DFT results

[MS2] cubic perovskite AlYO3 (remark: doubtful: it includes the strain energy of another functional's geometry): formation energy from the elements = -3.3 eV/atom [experimental value: AlYO3 (perovskite, Pnma): formation enthalpy -3.7589 eV/atom (298 K)]
[HSE06@PBE] monoclinic HfO2 (P21/c): calculated band gap = 5.8 eV [experimental value: band gap 5.8 eV (monoclinic)]
[SevenNet-l3i5 (machine-learned potential)] MoWN2 (P-3m1), (0001)-plane biaxial strain: -1.5%: E_strain = 8.846 meV atom⁻¹, mean in-plane stress σ_∥ (positive = tensile) = -9.585 GPa
[MACE-MPA-0+D3(BJ) (machine-learned potential)] orthorhombic ZnSb (Pbca), +2% uniaxial strain along [100] (remark: without LO-TO splitting): highest phonon wavenumber at q = 0 (without LO–TO splitting) = 202 cm^-1 [experimental value: unstrained ZnSb (orthorhombic, Pbca): highest zone-centre phonon 195 cm⁻¹ (single crystal, infrared reflectivity)]
[PET-OMat-S (machine-learned potential)] SnSSe, 2D form: average in-plane Young's modulus of the sheet = 56.82 N/m
[PBE+U] Ni7PbO12 (R-3): a = 10.34 Å, unit-cell edge length c = 6.338 Å
[PBE] Al4ZnCdO8 (F-43m), uniaxially strained by +4.5% along [110], zero transverse strain: mean distance to the closest neighbouring atom = 1.970 Å, minimum first-shell coordination distance d_min of O = 1.935 Å, maximum first-shell O–neighbour separation r_max = 2.135 Å
[PBEsol] CdSn2GeO4 (Cm), on the lattice of MgSn2GeO4: calculated band gap = 0.9 eV
[PBE] ZrHf4C2N3 (Imm2), (001)-plane biaxial strain: +1%: maximum first-shell Zr–neighbour separation r_max = 2.378 Å, ε_zz (z normal to the (001) plane) = -0.538 %
[optB88-vdW] SiSn (P63mc), (0001) plane strained biaxially by +1%, remaining dimensions unchanged (remark: without LO-TO splitting): highest phonon wavenumber at q = 0 (without LO–TO splitting) = 330 cm^-1
[LAK] Al5In3 (P2/m) (remark: doubtful: the cells may differ in a second way, such as a distortion that only some of them made, so their differences needn't come from the stated change): density of states N(E) averaged over approximately E_F ± 0.2 eV = 0.351 states/eV per atom
[PBE+D4] SrCu2O2 (I41/amd), -1% biaxial strain in the (110) plane: E_strain = 1.285 meV atom⁻¹, mean in-plane stress σ_∥ (positive = tensile) = -1.388 GPa
[WC] IrRu (R-3m): density of states N(E) averaged over approximately E_F ± 0.2 eV = 0.913 states/eV per atom, mean carrier speed at the Fermi energy = 6.486 10⁵ m/s
[GFN1-xTB (tight binding)] Ge3Sn (P-4m2): volume = 26 Å3/atom
[PBE0@PBE] SnS2, sheet, +1.5% biaxial strain in its plane: electron affinity χ = 4.6 eV
[LDA] CoCdSb2S2 (Pm): formation energy from the elements = -0.3 eV/atom
[PBEsol] SiGe (P3m1), (0001)-plane biaxial strain: +2.4%: ε_zz (z normal to the (0001) plane) = -0.942 %
[PBE] InSc4N5 (R-3m), (0001)-plane biaxial strain: -1%: m_e* = 0.37 m_e
[r²SCAN] rhombohedral AlBiO3 (R3c): volume = 11 Å3/atom
[PET-OMat-S (machine-learned potential)] CrMo2N3 (Cmc21): volume = 10 Å3/atom
[PBE+D3(BJ)] VPt2Se6 (C2/m), -4.5% biaxial strain in the (001) plane, other dimensions held: net magnetic moment μ = 0.1 μ_B/atom
[PBEsol] TiZr2HfO8 (P2/m): volume = 12 Å3/atom
[PBEsol] FeLiP (P4/nmm), uniaxially strained by +4.5% along [110], zero transverse strain: density of states N(E) averaged over approximately E_F ± 0.2 eV = 0.506 states/eV per atom, E_strain = 16.06 meV atom⁻¹, uniaxial stress σ (positive in tension) = 8.427 GPa
[LDA] ZnHgSTe (R3m): calculated band gap = 0.0 eV
[PBE+D3(BJ)] α-BeCl2: total (electronic + ionic) dielectric constant = 4
[PBEsol] NiVSi (F-43m): density of states N(E) averaged over approximately E_F ± 0.2 eV = 1.324 states/eV per atom, mean carrier speed at the Fermi energy = 1.430 10⁵ m/s, spin polarization near E_F = 78.10 %, max. atomic spin moment m_s = 0.741 Bohr magnetons
[r²SCAN] Zr2N2S (P63/mmc): total (electronic + ionic) dielectric constant = 22
[MS2] SnGe (Fmmm): density of states N(E) averaged over approximately E_F ± 0.2 eV = 0.361 states/eV per atom
[PBE+D3(BJ)] HfSSe (P3m1), +3% biaxial strain in the (0001) plane: volume = 24 Å3/atom
[PBEsol] CaPbF4 (R-3m): mass density = 5.898 g cm⁻³, mean distance to the closest neighbouring atom = 2.384 Å, a = 4.009 Å, unit-cell edge length c = 19.62 Å, ⟨d_NN⟩ (Pb site, 8-fold coordination) = 2.516 Å
[LDA (VWN)] WTiC2 (R-3m): density of states N(E) averaged over approximately E_F ± 0.2 eV = 0.309 states/eV per atom, mean carrier speed at the Fermi energy = 6.050 10⁵ m/s
[r²SCAN] Al2In5P4As3 (R3m): m_e* = 0.07 m_e